compound & space group & case & experimental value & functional & remark & result \\
\hline
Ba$_{3}$TiO$_{5}$ & I4/mcm & - & - & DD-r2SCANH with spin-orbit coupling & - & minimum direct energy gap less the fundamental gap with the dielectric-dependent hybrid DD-r²SCANH 0.01 eV \\
ZrWO$_{4}$ & I4$_{1}$/amd & - & - & r2SCAN+U & - & largest atom-resolved magnetic moment 1.13 μB; spontaneous magnetization 0.37 T; FM stabilisation energy against the most favourable competing order 2 meV per magnetic atom \\
Li2VOF4 & Cmcm & - & - & r2SCAN+U & the magnetic order is undecided & largest atom-resolved magnetic moment 0.80 μB; spontaneous magnetization 0.13 T; FM stabilisation energy against the most favourable competing order 0.0 meV per magnetic atom \\
Au$_{2}$GeF$_{8}$ & P$\bar{1}$ & - & - & r2SCAN+rVV10 & - & shear modulus 14 GPa; modulus of elasticity 37 GPa \\
ZrW$_{7}$ & P4/mmm & - & - & optB86b-vdW & - & enthalpy of formation 0.01 eV atom⁻¹ \\
CsO3 & P21/c & - & - & r2SCAN+U & - & theoretical Kane energy at the minimum direct band gap 0.00 eV; theoretical absorption onset offset E$_{onset}$ − E$_{g}$ 0.11 eV; birefringence value (Δn) at λ = 589 nm 0.559; refractive index n (λ = 589 nm) 1.81 \\
In$_{6}$Se$_{7}$ & P2$_{1}$/m & - & band gap = 0.73 eV (300 K, microtransmittance) & evGW0 & - & theoretical E$_{gap}$ 0.67 eV \\
LiMgZr & P4/nmm & - & - & r2SCAN, for the best-conducting or the mean polarisation & - & lowest plasmon energy for the electric field along the most conductive direction or averaged over directions 12.36 eV \\
ZnS (zinc sulphide) & R3m & - & volume = 19.85 Å³/atom (15-layer polytype, diffraction) & B3LYP & - & average volume per atom 20.8 Å^3/atom \\
Ac$_{3}$InS$_{6}$ & Cmc2$_{1}$ & - & - & strained cells' levels (r2SCAN, without spin-orbit coupling) & - & conduction-band deformation potential 1.8 eV \\
SrBi4Ti4O15 & I4/mmm & - & - & r2SCAN with independent particles and HSE06's gap & - & ν$_{d}$ 20.0; spread in the absorption edge across light polarizations 0.14 eV; ε$_{∞}$ (IPA) 5.94; photovoltaic efficiency limit for an absorber thickness of 500 nm 0.2 %; optical absorption coefficient α at 589 nm 0.00 per μm \\
MnCoB2 & Pmc21 & - & - & r2SCAN meta-GGA & - & enthalpy of formation -0.31 eV atom⁻¹ \\
Ba$_{4}$Y$_{2}$Fe$_{2}$O$_{11}$ & Pmc2$_{1}$ & - & - & Meep, on r2SCAN+U with the gap of HSE06 & - & wire grid polarizer contrast ratio at 248 nm 16.1 dB; transmission of the wire grid at 248 nm 56 % \\
Ti5CN4 & R-3m & - & - & r2SCAN meta-GGA & - & density ρ 5.31 g/cm³; formation energy with respect to competing phases 11 meV/atom; energy of cohesion 6.78 eV atom⁻¹; total DOS at the Fermi energy 0.39 per eV per atom \\
Ti2ReB2 & P4/mbm & - & - & r2SCAN meta-GGA & - & enthalpy of formation -0.91 eV atom⁻¹ \\
NaGaO$_{2}$ (sodium gallate) & Pna2$_{1}$ & - & - & Boltzmann equation in r2SCAN & - & relative coherence contribution to the lattice thermal conductivity at 300 K (BTE, r2SCAN) 4.00 %; ratio of largest to smallest principal lattice thermal conductivity at 300 K from the phonon Boltzmann equation at the r²SCAN level 1.32; minimum over directions of the lattice thermal conductivity κ$_{l}$ at 300 K from r2SCAN Boltzmann transport 7.97 W m⁻¹ K⁻¹; mean phonon Γ/ω at 300 K (r2SCAN BTE) 1.80 %; r2SCAN direction-averaged lattice thermal conductivity κ$_{L}$ at 300 K 9.4 W m⁻¹ K⁻¹ \\
AgSnF$_{6}$ & P$\bar{1}$ & - & - & Boltzmann equation in r2SCAN & without scattering by spins & ratio of largest to smallest principal lattice thermal conductivity at 300 K from the phonon Boltzmann equation at the r²SCAN level 2.22; minimum over directions of the lattice thermal conductivity κ$_{l}$ at 300 K from r2SCAN Boltzmann transport 1.58 W m⁻¹ K⁻¹; r2SCAN direction-averaged lattice thermal conductivity κ$_{L}$ at 300 K 2.64 W m⁻¹ K⁻¹ \\
Mo$_{3}$Si$_{4}$ & I4/mmm & - & - & r2SCAN meta-GGA & - & enthalpy of formation -0.41 eV atom⁻¹ \\
Ba(BF$_{4}$)$_{2}$ (barium tetrafluoroborate) & C2/m & - & - & r2SCAN meta-GGA & - & shear modulus 15 GPa; modulus of elasticity 41 GPa \\
Ta$_{3}$Ga$_{2}$ & P4/mbm & (201) face & - & r2SCAN meta-GGA & - & surface formation energy 2.48 J/m² \\
CaZn$_{2}$Sb$_{2}$ & P$\bar{3}$m1 & (10$\bar{1}$1) face & - & r2SCAN+rVV10 & - & surface formation energy 0.48 J/m² \\
NaLiZnS$_{2}$ & P3m1 & - & - & Boltzmann equation in r2SCAN+rVV10 & - & relative coherence contribution to the lattice thermal conductivity at 300 K (BTE, r2SCAN) 2.77 %; ratio of largest to smallest principal lattice thermal conductivity at 300 K from the phonon Boltzmann equation at the r²SCAN level 2.10; minimum over directions of the lattice thermal conductivity κ$_{l}$ at 300 K from r2SCAN Boltzmann transport 2.13 W m⁻¹ K⁻¹; mean phonon Γ/ω at 300 K (r2SCAN BTE) 2.39 %; directionally averaged lattice thermal conductivity κ$_{L}$ at 300 K from the r2SCAN phonon BTE 3.68 W m⁻¹ K⁻¹; average lattice thermal conductivity at 300 K for a grain size of 50 nm (r2SCAN+rVV10) 2.3 W m⁻¹ K⁻¹ \\
Hf6NiSn2 & P-62m & (21-30) surface, no spin & - & r2SCAN meta-GGA & - & surface formation energy 1.89 J/m² \\
monoclinic gadolinium molybdate & - & - & - & derived from displacements and Berry phases for the dielectric response (r2SCAN+U+rVV10) & - & lowest polar phonon frequency 105 cm^-1 \\
Mg$_{6}$ZnMnO$_{8}$ & P4/mmm & - & - & r2SCAN+U & - & density ρ 4.25 g/cm³; formation energy with respect to competing phases 26 meV/atom \\
Ti$_{2}$CrB$_{2}$ & P4/mbm & - & - & DFT (PBEsol) & - & B$_{0}$ 234 GPa \\
ordered Hg$_{0.5}$Cd$_{0.5}$Te & P$\bar{4}$m2 & - & - & Boltzmann equation in r2SCAN+rVV10 & - & ratio of largest to smallest principal lattice thermal conductivity at 300 K from the phonon Boltzmann equation at the r²SCAN level 1.11; minimum over directions of the lattice thermal conductivity κ$_{l}$ at 300 K from r2SCAN Boltzmann transport 0.78 W m⁻¹ K⁻¹; average frequency-normalised phonon broadening at 300 K from r2SCAN including dispersion interactions 6.0 %; directionally averaged lattice thermal conductivity κ$_{L}$ at 300 K from the r2SCAN phonon BTE 0.84 W m⁻¹ K⁻¹ \\
Ti$_{3}$SnO$_{8}$ & Cmmm & - & - & PBE0 & without LO-TO splitting & top zone-centre optical mode 815 cm^-1 \\
Ti$_{3}$TeS$_{5}$ & P3m1 & - & - & r2SCAN+rVV10 & - & theoretical E$_{gap}$ 0.00 eV \\
Cs4FeGa3S8 & P1 & - & - & r2SCAN meta-GGA & - & theoretical E$_{gap}$ 1.70 eV \\
KCuZrS$_{3}$ & Cmcm & - & - & r2SCAN meta-GGA & - & average volume per atom 21.6 Å^3/atom \\
Ta$_{3}$NbW & I4mm & - & - & r2SCAN meta-GGA & - & magnetic moment per atom 0.00 μ_B/atom \\